| Crystal | Symmetry | Case | Functional | Result | expt. |
|---|---|---|---|---|---|
| Hg2EuO2F2 | P4/mbm, #127 | - | PBE+U | ΔHf -2.03 eV/atom | - |
| AlScN2 | P3m1, #156 | - | DFT-PBEsol | calculated band gap 3.10 eV | - |
| TiTa2NbO8 | Cmmm | at 4 GPa | PBE+U | DOS near EF (about ±0.4 eV) 0.509 states/eV per atom | - |
| NiRuGeSi | Pmn2_1, #31 | -3% uniaxial strain along [100], other dimensions held | DFT-r2SCAN | mean nearest-neighbour (NN) spacing 2.348 Å; shortest bond length from Ge to its first coordination sphere 2.379 Å; longest Ge–X distance (X = first-shell neighbor) 2.677 Å | - |
| TiPbLa2O6 | R-3, #148 | - | DFT-PBE | hole eff. mass (directional harmonic avg.) 0.881 m₀ | - |
| SnGaP2 | R-3m, #166 | at 7.5 GPa | SevenNet-l3i5 (machine-learned potential) | atomic volume 17.5 Å³ per atom | - |
| BiSb (bismuth antimonide) | P4/mmm, #123 | started as P4/mmm | DFT-r2SCAN | DOS near EF (about ±0.2 eV) 0.552 states/eV per atom | - |
| W3MoO12 | I4mm | +2% uniaxial strain along [110], other dimensions held | DFT (LDA) | calculated Eg (direct) 0.298 eV | - |
| GaBAsSb | R3m, #160 | - | DFT-PBE | calculated band gap 0.69 eV | - |
| VSe2 (vanadium(IV) selenide) | P-3m1, #164 | +0.75% biaxial strain in the (0001) plane | PBE+D3(BJ) | magnetic moment per atom 0.00 μ_B/atom | - |
| face-centered cubic tantalum metal | - | - | PET-OMAD-S (machine-learned potential) | atomic volume 18.2 Å³ per atom | Ta (P-421m): volume = 18.44 Å³/atom (295 K, diffraction) |
| Pb2RbPBr2 | P-6m2, #187 | +1% biaxial strain in the (0001) plane | HSE06@PBE | calculated Eg (direct) 0.512 eV | - |
| YScAl2N4 | C2 | - | DFT-PBEsol | mass density 4.725 g/cc; mean nearest-neighbour (NN) spacing 2.088 Å; a 6.267 Å; unit-cell parameter b 12.61 Å; c-axis length 5.348 Å; conventional-cell β 125.8 ° | - |
| Pt2Mg3 | P63/mmc | - | PET-OMAD-S (machine-learned potential) | Voigt–Reuss–Hill shear modulus 21.26 GPa; polycrystalline Young's modulus (Hill) 58.43 GPa; elastic constant C11 92.82 GPa; elastic constant C12 65.08 GPa; elastic constant C13 62.63 GPa; elastic constant C33 142.8 GPa | - |
| InSc2N3 | P-3m1, #164 | - | PET-MAD-S 1.6 (machine-learned potential) | Voigt–Reuss–Hill shear modulus 129.2 GPa; polycrystalline Young's modulus (Hill) 316.9 GPa; elastic constant C11 394.6 GPa; elastic constant C12 101.7 GPa; elastic constant C13 88.46 GPa; elastic constant C33 395.3 GPa | - |
| Pd2In3 | P-3m1 | - | LAK | DOS near EF (about ±0.2 eV) 0.250 states/eV per atom | - |